Simulation summary

| crystal | space group | system | functional | remark | result | expt. |
|---|---|---|---|---|---|---|
| Rb4Ac3InO8 | #166 | - | r2SCAN | - | electron effective mass for density of states calculations 0.34 m₀; conduction band effective density of states Nc at 300 K 5e+18 cm^-3; energy separation to the next conduction band 1.45 eV; mh 1.6 m₀; hole DOS effective mass 2.6 m₀; effective valence band density of states (300 K) 1e+20 cm^-3 | - |
| Rb4FeS4 | P42/nmc | - | r2SCAN+rVV10 | - | onset of opposite-spin states below the top of the valence band 0.35 eV; energy of the other spin channel's band edge above the conduction band minimum 1.14 eV | - |
| Sc6Sb3As2Te | #12 | 121Sb Mössbauer parameters | r2SCAN | - | average isomer shift relative to InSb 1.33 mm/s | - |
| Pd2AuGa4 | #12 | - | r2SCAN | - | hyperbolic bandwidth 0.00 eV; average interband ε₂ between 800 and 2500 nm 32 | - |
| USb2 | #129 | - | r2SCAN+rVV10 | - | enthalpy of formation -0.52 eV per atom | formation enthalpy = -175.7 kJ/mol (298.15 K, National Bureau of Standards evaluation of thermochemical data) |
| VFeNiRu | #47 | - | r2SCAN | - | real dielectric function ε1(633 nm) 4.7; imaginary part of the dielectric function at 633 nm 48 | - |
| Mn2RuRh | #123 | - | r2SCAN | - | magnetic moment at the Mn site 3.58 μ_B; magnetic moment at the Ru site -0.41 μ_B; magnetic moment at the Rh site 0.48 μ_B | - |
| AuGeTe | #31 | - | r2SCAN+rVV10 | metallic, and in good metals electrons carry most of the heat | ratio of bulk to shear moduli (K/G) 2.56; speed of sound (longitudinal) 2.60 km s⁻¹; transverse wave speed cT 1.32 km s⁻¹; mean sound speed 1.48 km s⁻¹; Debye temperature TD 149 K; κph,min 0.34 W/(m K) | - |
| Zr2GaSi | P21/m | - | r2SCAN | - | elastic stiffness C46 27.7 GPa | - |
| Tl4SeS2 | #63 | - | HSE06 | - | calculated band-gap energy 0.00 eV | - |
| K2U2O7 | #14 | - | r2SCAN shifted to the HSE06 gap with spin–orbit coupling | - | long-wavelength index of refraction 1.91; ε_inf 3.65; n at 589 nm 1.97; static electronic birefringence 0.065; double refraction for 589 nm light 0.050; Abbe value 21 | - |
| Dy4Si3S12 | #14 | - | r2SCAN shifted to the HSE06 gap | - | n (E ∥ b, λ = 589 nm) 2.41; principal refractive index at 589 nm (44° from a) 2.42; index of refraction at 589 nm for light polarized 23° from the c-axis 2.45 | - |
| K2OsO2(OH)4 | #139 | - | r2SCAN | - | avg. Bader vol. (K) 17.2 Å³; avg. Bader vol. (Os) 9.8 Å³; avg. Bader vol. (O) 14.5 Å³; avg. Bader vol. (H) 1.9 Å³ | - |
| CsGd(SeO4)2 | #147 | 155Gd Mössbauer parameters | r2SCAN | - | Gd isomer shift relative to the SmPd3 source 0.56 mm/s; gadolinium nuclear quadrupole coupling e²Qq -2.61 mm/s; Vzz at the Gd nucleus -5.93 ×10²¹ V/m²; (Vxx − Vyy)/Vzz at the Gd site 0.00 | - |
| LiPbVCl6 | #149 | - | r2SCAN+U | - | valence-band separation Ev1 − Ev2 within the VBM spin channel 0.04 eV | - |
| Ho2CrS4 | #29 | - | r2SCAN | - | electron occupation of the 5d subshell per holmium atom 1.8; electron occupation of the 3d subshell per chromium atom 4.7; centre of gravity of the occupied Cr 3d states with respect to the top of the valence band -2.05 eV; electron occupation of the 3p subshell per sulfur atom 4.8; centre of gravity of the occupied S 3p states with respect to the top of the valence band -3.79 eV | - |